HSE06@PBE gives IrO4Ta (P2_1/c, no. 14) (under 15 GPa) a computed band gap of 1.67 eV.
AM05 gives S3Se5W4 (P3m1, no. 156) (ε_[0001] = +1.5%, uniaxial) a computed band gap of 0.78 eV.
When unstrained AgSbS2 (miargyrite, monoclinic, Cc) is measured, the band gap is 1.72 eV (powder, diffuse reflectance spectroscopy). DFT (PBE) predicts that silver antimony sulfide (Pmmm, no. 47) ((001) plane strained biaxially by +2.4%, remaining dimensions unchanged) has a computed band gap of 0.00 eV.
rSCAN gives RuPt2Ni2Si4 (P3m1) a computed band gap of 0.00 eV.
DFT-LDA predicts that Ba3Hf2O9Zr (P4/mmm, no. 123) (ε_[001] = -1.5%, uniaxial) has a computed band gap of 3.27 eV.
PBE0@PBE gives HZO (P2_1/m, no. 11) a computed band gap of 6.98 eV.
Experiment gives unstrained ZrSiS (tetragonal layered, P4/nmm) a band gap of 0 eV (metallic, no gap). hybrid DFT (HSE06) gives zirconium silicon sulfide (P4/nmm, no. 129) (ε_[100] = +0.8%, uniaxial) a computed band gap of 0.00 eV.
When unstrained GaPO4 (P3121) is measured, the band gap is 7.1 eV. HSE06@PBE gives quartz-type gallium phosphate ((0001) in-plane biaxial strain of +1.5%) a computed band gap of 6.24 eV.